crystal  symmetry  case  theory  result  measured
Ba$_{2}$PbSnO$_{6}$  P4/mmm, #123  -  MACE-MPA-0 (machine-learned potential)  elastic tensor component C$_{44}$ 59.01 GPa; VRH Poisson's ratio 0.258; longitudinal acoustic velocity (polycrystalline average) 5.196 km s⁻¹; aggregate shear-wave velocity V$_{S}$ 2.966 km s⁻¹; Debye temperature (elastic) 392.8 K  -
Ru$_{3}$Pt  Pm$\bar{3}$m, #221  in the unit cell of Fe$_{3}$Pt  DFT (PBEsol)  elastic tensor component C$_{44}$ 366.6 GPa; VRH Poisson's ratio 0.272; longitudinal acoustic velocity (polycrystalline average) 7.449 km s⁻¹; aggregate shear-wave velocity V$_{S}$ 4.171 km s⁻¹; Debye temperature (elastic) 597.4 K  -
Cd$_{6}$SeS$_{2}$Te$_{3}$  P31m, #157  -  SevenNet-0 (machine-learned potential)  elastic tensor component C$_{44}$ 9.11 GPa  -
La$_{2}$ScGaO$_{6}$  P$\bar{6}$m2, #187  -  SevenNet-0 (machine-learned potential)  elastic tensor component C$_{44}$ 74.91 GPa; VRH Poisson's ratio 0.350; longitudinal acoustic velocity (polycrystalline average) 6.110 km s⁻¹; aggregate shear-wave velocity V$_{S}$ 2.931 km s⁻¹; Debye temperature (elastic) 399.1 K  -
RuFe$_{2}$Co  P4/mmm, #123  -  MACE-MPA-0 (machine-learned potential)  elastic tensor component C$_{44}$ 132.9 GPa  -
MnV$_{2}$RuO$_{6}$  R3, #146  -  PET-OMat-S (machine-learned potential)  elastic tensor component C$_{44}$ 70.69 GPa; VRH Poisson's ratio 0.355; longitudinal acoustic velocity (polycrystalline average) 6.608 km s⁻¹; aggregate shear-wave velocity V$_{S}$ 3.135 km s⁻¹; Debye temperature (elastic) 472.8 K  -
Ru  Fm-3m  -  DFT (PBE)  elastic tensor component C$_{44}$ 244.7 GPa; VRH Poisson's ratio 0.248; longitudinal acoustic velocity (polycrystalline average) 6.785 km s⁻¹; aggregate shear-wave velocity V$_{S}$ 3.929 km s⁻¹; Debye temperature (elastic) 539.2 K  Ru (A3, P63/mmc): Debye temperature 580 K; Ru (P63/mmc): longitudinal speed of sound 6530 m/s; Ru (hcp, P63/mmc): Poisson's ratio 0.25 (298 K, annealed), transverse speed of sound 3740 m/s, or 3.74 km/s
Nb$_{2}$GaC MAX phase  -  -  PET-OMat-S (machine-learned potential)  elastic tensor component C$_{44}$ 125.1 GPa  -
RuNiAl$_{2}$  Fm$\bar{3}$m, #225  -  DFT (r2SCAN)  elastic tensor component C$_{44}$ 129.3 GPa; VRH Poisson's ratio 0.283; longitudinal acoustic velocity (polycrystalline average) 6.849 km s⁻¹; aggregate shear-wave velocity V$_{S}$ 3.766 km s⁻¹; Debye temperature (elastic) 538.7 K  -
ordered Zn$_{2}$Sn$_{0.5}$Si$_{0.5}$O$_{4}$  I$\bar{4}$, #82  in the unit cell of Zn$_{4}$GeSiO$_{8}$  SevenNet-0 (machine-learned potential)  elastic tensor component C$_{44}$ 33.92 GPa; VRH Poisson's ratio 0.398  -
Sc2InGaO6  R3  -  MACE-MPA-0 (machine-learned potential)  elastic tensor component C$_{44}$ 69.25 GPa; VRH Poisson's ratio 0.312; longitudinal acoustic velocity (polycrystalline average) 7.087 km s⁻¹; aggregate shear-wave velocity V$_{S}$ 3.702 km s⁻¹; Debye temperature (elastic) 541.9 K  -
CoNiCu  P3m1, #156  -  MACE-MPA-0 (machine-learned potential)  elastic tensor component C$_{44}$ 67.71 GPa  -
Ir$_{2}$Cu  I4/mcm, #140  -  PET-OMat-S (machine-learned potential)  elastic tensor component C$_{44}$ 72.36 GPa  -
RbSn2AsBr2  P-6m2  -  DFT (PBEsol)  elastic tensor component C$_{44}$ 19.41 GPa; VRH Poisson's ratio 0.321; longitudinal acoustic velocity (polycrystalline average) 3.107 km s⁻¹; aggregate shear-wave velocity V$_{S}$ 1.595 km s⁻¹; Debye temperature (elastic) 169.2 K  -
Pt  -  -  DFT (PBEsol)  elastic tensor component C$_{44}$ 83.74 GPa; VRH Poisson's ratio 0.389; longitudinal acoustic velocity (polycrystalline average) 4.223 km s⁻¹; aggregate shear-wave velocity V$_{S}$ 1.802 km s⁻¹; Debye temperature (elastic) 245.9 K  C44 76.5 GPa (fcc), Poisson's ratio 0.39, longitudinal speed of sound 4.08 km/s (polycrystal), transverse speed of sound 1730 m/s, or 1.73 km/s (293 K), Debye temperature 237 K (compiled low-temperature limit)
face-centered cubic Re  -  -  DFT (PBE)  elastic tensor component C$_{44}$ 211.9 GPa; VRH Poisson's ratio 0.292; longitudinal acoustic velocity (polycrystalline average) 5.440 km s⁻¹; aggregate shear-wave velocity V$_{S}$ 2.947 km s⁻¹; Debye temperature (elastic) 397.2 K  Re (P63/mmc): Poisson's ratio 0.26 (polycrystal, 298 K), longitudinal speed of sound 5.36 km/s (298 K); Re (hcp, P63/mmc): transverse speed of sound 2930 m/s, Debye temperature 430 K
Sn  P6$_{3}$/mmc, #194  -  GFN1-xTB (tight binding)  elastic tensor component C$_{44}$ 17.29 GPa; VRH Poisson's ratio 0.352; Vickers hardness predicted by an empirical model 2.882 GPa; longitudinal acoustic velocity (polycrystalline average) 3.825 km s⁻¹; aggregate shear-wave velocity V$_{S}$ 1.827 km s⁻¹; Debye temperature (elastic) 188.0 K  Sn (I41/amd): Poisson's ratio 0.36, Vickers hardness 0.0647 GPa (polycrystal, load 0.49 N, 298 K, Vickers microhardness), longitudinal speed of sound 3.32 km/s (polycrystal, 295 K), transverse speed of sound 1670 m/s (298 K, rolled); Sn (phase not stated): Debye temperature 195 K (calorimetric, low-temperature limit)
CsCl-type CoAl  -  -  DFT (PBE)  elastic tensor component C$_{44}$ 142.6 GPa; VRH Poisson's ratio 0.243; longitudinal acoustic velocity (polycrystalline average) 7.291 km s⁻¹; aggregate shear-wave velocity V$_{S}$ 4.246 km s⁻¹; Debye temperature (elastic) 619.4 K  Debye temperature 630 K (calorimetric, adiabatic low-temperature calorimetry)
C$_{3}$Si$_{7}$  R3m, #160  -  PET-MAD-S 1.6 (machine-learned potential)  elastic tensor component C$_{44}$ 81.43 GPa; VRH Poisson's ratio 0.243; Vickers hardness predicted by an empirical model 12.30 GPa; longitudinal acoustic velocity (polycrystalline average) 9.135 km s⁻¹; aggregate shear-wave velocity V$_{S}$ 5.322 km s⁻¹; Debye temperature (elastic) 739.4 K  -
Li$_{4}$Au$_{2}$GePb  R3m, #160  -  PET-OMAD-S (machine-learned potential)  elastic tensor component C$_{44}$ 20.24 GPa  -
YBa$_{2}$NbO$_{6}$  P4/mmm, #123  -  SevenNet-l3i5 (machine-learned potential)  elastic tensor component C$_{44}$ 54.63 GPa; VRH Poisson's ratio 0.265; longitudinal acoustic velocity (polycrystalline average) 6.219 km s⁻¹; aggregate shear-wave velocity V$_{S}$ 3.518 km s⁻¹; Debye temperature (elastic) 463.8 K  -
wurtzite InAs  P6$_{3}$mc, #186  -  DFT (PBE)  elastic tensor component C$_{44}$ 20.49 GPa; VRH Poisson's ratio 0.284; Vickers hardness predicted by an empirical model 3.690 GPa; longitudinal acoustic velocity (polycrystalline average) 3.901 km s⁻¹; aggregate shear-wave velocity V$_{S}$ 2.144 km s⁻¹; Debye temperature (elastic) 229.9 K  InAs (F-43m): Poisson's ratio 0.3, longitudinal speed of sound 4.28 km/s, transverse speed of sound 2.35 km/s, Debye temperature 248 K; InAs (sphalerite, F-43m): Vickers hardness 3.3 GPa
Pb$_{2}$ZnSeTe$_{2}$  P3m1, #156  under an applied pressure of 3 GPa  PET-OMAD-S (machine-learned potential)  elastic tensor component C$_{44}$ 32.62 GPa; VRH Poisson's ratio 0.365; longitudinal acoustic velocity (polycrystalline average) 3.181 km s⁻¹; aggregate shear-wave velocity V$_{S}$ 1.465 km s⁻¹; Debye temperature (elastic) 165.1 K  -
AsSbSe$_{2}$Te  R3m, #160  -  SevenNet-0+D3(BJ) (machine-learned potential)  elastic tensor component C$_{44}$ 19.17 GPa; VRH Poisson's ratio 0.387  -